First-principles data

crystal; space group; functional; remark; result; expt.
AlVTe2O8; P21/c; revPBE; it relaxed far from the starting structure; "lattice constant a 9.571 Å; lattice constant b 4.952 Å; lattice constant c 18.055 Å; cell angle β 110.84 degrees"; a = 7.935 Å (298 K, X-ray diffraction, on the paper's own axes)
palladium cobaltate delafossite; -; RPBE; -; "lattice constant a 2.892 Å; lattice constant c 17.982 Å"; a = 2.831, c = 17.746 Å (delafossite 3R, hexagonal setting, powder X-ray diffraction)
palmierite-type strontium orthophosphate; -; HSEsol; -; calculated least direct gap 7.66 eV; -
orthorhombic europium trifluoride; -; vdW-DF3-opt2; -; "lattice constant a 6.647 Å; lattice constant b 7.035 Å; lattice constant c 4.373 Å"; a = 6.616, b = 7.013, c = 4.392 Å (diffraction, on the paper's own axes)